Calculated properties

r²SCAN predicts that Hf2V3Co (R-3m) (at 15 GPa) has a (V − V0)/V0 of -7.173 %.
PBEsol predicts that Ba₂LaTaO₆ (P2₁/c, No. 14) (+2.4% biaxial strain in the (010) plane, other dimensions held) has a theoretical Eg of 3.50 eV.
r²SCAN predicts that V₅Rh₆Ni (Immm, No. 71) (-1% uniaxial strain along [100]) has a unit cell dimension a of 3.817 angstrom, a b-axis length of 7.181 angstrom, a unit-cell parameter c of 11.49 angstrom, a theoretical density of 9.812 g/cc, a nearest-neighbor distance averaged over all atoms of 2.578 angstrom and a shortest Ni–neighbor distance in the first coordination shell of 2.574 angstrom.
rVV10 predicts that wurtzite aluminum arsenide (P6₃mc, No. 186) (+1% uniaxial strain along [0001]) has a mean atomic volume of 24.1 Å³/atom. Measurements on unstrained AlAs (F-43m) find a volume of 22.67 Å³/atom (diffraction).
PBEsol+DMFT predicts that Ni₃AuN (Pm3̄m, No. 221) has a theoretical Eg of 0.00 eV.
r2SCAN+rVV10 gives CaNS₃ (R3̄, No. 148) an electronic DOS in a window of about ±0.2 eV centered on the Fermi energy of 0.162 states/eV per atom.
r²SCAN predicts that AlB₇P₆As₂ (P3m1, No. 156) has an electronic DOS in a window of about ±0.4 eV centered on the Fermi energy of 0.145 states/eV per atom.
PBEsol gives monoclinic trinickel tetraselenide an electronic DOS in a window of about ±0.2 eV centered on the Fermi energy of 0.545 states/eV per atom.
HSE06 gives Pb4S3Te (C2/m) (+0.75% uniaxial strain along [100]) a distance from Te to its farthest first-shell neighbor of 3.196 angstrom and a mean transverse strain ε_trans of -0.253 %.
r2SCAN+D3(BJ) gives TaPtSe₄ (P2/m, No. 10) a ΔEf of -0.56 eV per atom.
r²SCAN predicts that Mo₃Rh₂Cu₃ (R32, No. 155) has an electronic DOS in a window of about ±0.2 eV centered on the Fermi energy of 0.735 states/eV per atom.
SevenNet-l3i5 (machine-learned potential) predicts that SrBa₂PbTe₄ (P2/m, No. 10) has a ΔEf of -1.46 eV per atom.
r²SCAN predicts that Cs₂N₃Br (P4/mbm, No. 127) has a me* of 0.71 mₑ.
r²SCAN gives IrSi (Pm-3m) (on the lattice of CoSi) (remark: doubtful) a second-order elastic constant C11 of 363.6 GPa.
vdW-DF3-opt2 gives ordered TiIn₀.₅Al₀.₅ (P4/mmm, No. 123) (-1.6% biaxial strain in the (100) plane) an electronic DOS in a window of about ±0.2 eV centered on the Fermi energy of 0.837 states/eV per atom and an average Fermi velocity of 3.030 10⁵ m/s.
vdW-DF-cx predicts that Ta₂Te₃ (C2/m, No. 12) has an electronic DOS in a window of about ±0.2 eV centered on the Fermi energy of 0.384 states/eV per atom.